First-principles data

With PBEsol, we obtain for ordered InGa0.5Al0.5O3 (R3, rhombohedral) (ε_biax = -4.5% in the (0001) plane, all other strains zero) an electron effective mass m* of 0.28 m_0. Calculations on Ni3Ag3Sn2 (R3m, rhombohedral) with RPBE yield a DOS within ~0.2 eV of EF of 0.548 states/eV per atom. With PBEsol, we obtain for ordered Sn0.5Si2.5N4 (R-3m, rhombohedral) (remark: doubtful) a harmonic average of the effective mass of holes over crystal directions of 0.984 m_0. Calculations on ordered TlGaS0.75Se1.25 (P3m1, trigonal) with optB86b-vdW (remark: doubtful: it includes the strain energy of another functional's geometry) yield a heat of formation of -0.34 eV/atom. Calculations on HfSeTe (P3m1, trigonal) with LDA yield a DOS within ~0.2 eV of EF of 0.236 states/eV per atom and an avg. Fermi velocity vF of 4.258 10⁵ m/s. Calculations on a sheet of MoS2 (-1.2% biaxial strain in its plane) with RPBE (remark: without LO-TO splitting) yield a highest Γ-point phonon frequency of 456 cm⁻¹. With LDA, we obtain for ordered Hf0.2Ti0.8Se2 (P-3m1, trigonal) ((0001) biaxial strain, ε = +1.6%) (remark: doubtful: the average over energy may be far from the value at the Fermi level itself, and can even change the other way) a DOS within ~0.4 eV of EF of 0.321 states/eV per atom. With r2SCAN+rVV10, we obtain for L12 Fe3Al (in the ferromagnetic phase) (remark: doubtful: it includes the strain energy of another functional's geometry) a heat of formation of -0.18 eV/atom. As measured, Fe3Al (Fm-3m) has a formation enthalpy of -78 kJ/mol (assessed experimental data). Calculations on YGaN2 (I41/amd, tetragonal) (at the lattice parameters of YInN2) with PBE (remark: without LO-TO splitting) yield a highest Γ-point phonon frequency of 406 cm⁻¹. With PBEsol, we obtain for SrGa2TiO6 (R32, rhombohedral) a heat of formation of -2.28 eV/atom. With PBE, we obtain for In2VCS (P-6m2, hexagonal) an atomic volume of 19.5 Å³/atom. With r2SCAN, we obtain for ordered Mg2Hf0.5Ti0.5O4 (P2221, orthorhombic) ((001) biaxial strain, ε = +0.8%) a distance from Hf to its farthest first-shell neighbor of 2.127 Å and a strain perpendicular to the (001) plane of -0.873 %. Calculations on PdNiGaAg (Cm, monoclinic) with PBE yield a DOS within ~0.2 eV of EF of 0.506 states/eV per atom and an avg. Fermi velocity vF of 5.166 10⁵ m/s. With revTPSS, we obtain for TiW4Ru5 (P4/mmm, tetragonal) a DOS within ~0.2 eV of EF of 0.839 states/eV per atom. With SevenNet-l3i5 (machine-learned potential), we obtain for TiNiSi4 (F222) (remark: doubtful: it relaxed to a cell whose proportions differ from the given one's by over 8%) an atomic volume of 13.2 Å³/atom. Calculations on NiS (P63/mmc, hexagonal) (at the lattice parameters of NiSe) with WC yield a DOS within ~0.2 eV of EF of 0.838 states/eV per atom, an avg. Fermi velocity vF of 3.048 10⁵ m/s and a largest local magnetic moment (spin contribution) of 0.000 μ_B. Measurements on unstrained NiS (B8 (NiAs type), P63/mmc) find an ordered moment of 1.5 μB (for Ni, at 0 K).